Calculated properties

Crystal; Symmetry; Case; Functional; Remark; Result; measured
Ni; Fm-3m; -; r²SCAN; -; "D(E) averaged from about 0.2 eV below to about 0.2 eV above E_F 1.291 states/eV per atom; average electron speed at the Fermi level 3.420 10⁵ m/s; spin polarization P close to the Fermi level -77.49 %; G_Hill 106.5 GPa; Hill Young's modulus E_H 274.5 GPa; elastic modulus C11 307.7 GPa"; shear modulus 77 GPa, Young's modulus 210 GPa (fcc), C11 261.2 GPa (0 K)
MgCu2-type CaAl₂; -; -; WC; -; D(E) averaged from about 0.2 eV below to about 0.2 eV above E_F 0.467 states/eV per atom; -
Au2In5; I4/mmm; at 8 GPa; vdW-DF-cx; doubtful; D(E) averaged from about 0.2 eV below to about 0.2 eV above E_F 0.376 states/eV per atom; -
B2 TiRu; Pm-3m; at 4.5 GPa; GGA-PBEsol; -; "D(E) averaged from about 0.2 eV below to about 0.2 eV above E_F 0.253 states/eV per atom; average electron speed at the Fermi level 7.509 10⁵ m/s; melting point 2688 K"; TiRu (CsCl type, Pm-3m) at ambient pressure: melting point 2120 °C, or 2393 K